Calculated properties

| crystal | space group | system | functional | remark | result | measured |
|---|---|---|---|---|---|---|
| ZnSi2Bi2 | I41/amd | - | r²SCAN+rVV10 | - | magnetic moment 0.0 μB/atom | - |
| Zn4O2NF | I-4, tetragonal | - | HSE06 hybrid DFT | - | calculated minimum vertical gap between the valence and conduction bands 2.16 eV | - |
| Fe4N | Cmce | - | DFT (PBEsol) | - | volume per atom 10 A^3/atom | Fe4N (P-43m): volume = 10.89 Å³/atom (diffraction) |
| Au3BO4 | C2 | - | r2SCAN meta-GGA | - | bulk modulus 96 GPa | - |
| CdBiLiGeTe4 | Pmmm, orthorhombic | start: HSE06 | G0W0 from HSE06 with spin-orbit coupling | - | G₀W₀ margin of the topological class 0.09 eV | - |
| OsDySr2O6 (11-1) surface | C2/m, monoclinic | - | r2SCAN meta-GGA | 4f levels left out | ionization potential (IP) 2.9 eV | - |
| Cr5Ge | I4/mmm, tetragonal | - | r2SCAN meta-GGA | - | density 7.02 g/cm3; energy relative to the most stable decomposition products 25 meV/atom; atomization energy per atom 3.53 eV atom⁻¹; D(E_F) 0.43 per eV per atom | - |
| high-temperature BaSiO3 | - | - | HSE06 hybrid DFT | - | calculated minimum vertical gap between the valence and conduction bands 6.50 eV | - |